Volume, by material and method

### C6H16MgO8 (P21/c)
| source | value | notes |
|---|---|---|
| r2SCAN+rVV10 | 8.37 Å³/atom | calculated |
| lab | 8.87 Å³/atom | 293 K, diffraction |

### calcite-type TiBO3 (R-3c)
| source | value | notes |
|---|---|---|
| DFT-r2SCAN | 9.4 Å³/atom | calculated |
| DFT-PBEsol | 9.24 Å³/atom | calculated |
| DFT-PBE | 9.55 Å³/atom | calculated |
| lab | 9.42 Å³/atom | diffraction |

### body-centered cubic K
| source | value | notes |
|---|---|---|
| DFT (LDA) | 62.43 Å³/atom | calculated |
| DFT-PBEsol | 70.84 Å³/atom | calculated |
| DFT-r2SCAN | 76.4 Å³/atom | calculated |
| lab | 72.23 Å³/atom | 78 K, diffraction |
| lab | 75.62 Å³/atom | diffraction |
| lab | 71.77 Å³/atom | 66 K, diffraction |

### Al(OH)2I·2H2O (C2/c)
| source | value | notes |
|---|---|---|
| r2SCAN+rVV10 | 11.76 Å³/atom | calculated |
| lab | 12.00 Å³/atom | 296 K, diffraction |

### Tm2Ge2O7 (P41212)
| source | value | notes |
|---|---|---|
| DFT-HSE06 | 12.63 Å³/atom | calculated |
| DFT-r2SCAN | 12.59 Å³/atom | calculated |
| lab | 12.78 Å³/atom | diffraction |

### BaGa2Ge2O8 (P21/c)
| source | value | notes |
|---|---|---|
| DFT-PBEsol | 15.69 Å³/atom | calculated |
| DFT-HSE06 | 15.9 Å³/atom | calculated |
| DFT-PBE | 16.36 Å³/atom | calculated |
| lab | 15.61 Å³/atom | diffraction |

### CsCd4As3 (P4/mmm)
| source | value | notes |
|---|---|---|
| PET-MAD-S 1.6 (machine-learned potential) | 28.04 Å³/atom | calculated |
| DFT-r2SCAN | 28.1 Å³/atom | calculated |
| DFT-PBE | 28.96 Å³/atom | calculated |
| lab | 27.29 Å³/atom | 200 K, diffraction |

### C15 YIr2
| source | value | notes |
|---|---|---|
| PBE0 | 17.7 Å³/atom | calculated |
| DFT-PBEsol | 17.53 Å³/atom | calculated |
| DFT-PBE | 18.14 Å³/atom | calculated |
| lab | 17.58 Å³/atom | diffraction |
| lab | 17.75 Å³/atom | diffraction |

### Lu6MoSb2 (P-62m)
| source | value | notes |
|---|---|---|
| r2SCAN+rVV10 | 25.47 Å³/atom | calculated |
| DFT-PBE | 26.27 Å³/atom | calculated |
| DFT-r2SCAN | 25.85 Å³/atom | calculated |
| lab | 25.83 Å³/atom | diffraction |

### Li2MgTl (Fm-3m)
| source | value | notes |
|---|---|---|
| DFT-r2SCAN | 18.84 Å³/atom | calculated |
| DFT (LDA) | 17.65 Å³/atom | calculated |
| DFT-PBE | 19.38 Å³/atom | calculated |
| lab | 19.68 Å³/atom | diffraction |

### MnHPO3 (P21/c)
| source | value | notes |
|---|---|---|
| r2SCAN+U | 11.84 Å³/atom | calculated |
| lab | 11.80 Å³/atom | diffraction |

### C4H14Cl2N2O (C2/c)
| source | value | notes |
|---|---|---|
| r2SCAN+rVV10 | 8.63 Å³/atom | calculated |
| lab | 9.08 Å³/atom | 297 K, diffraction |
| lab | 8.99 Å³/atom | 296 K, diffraction |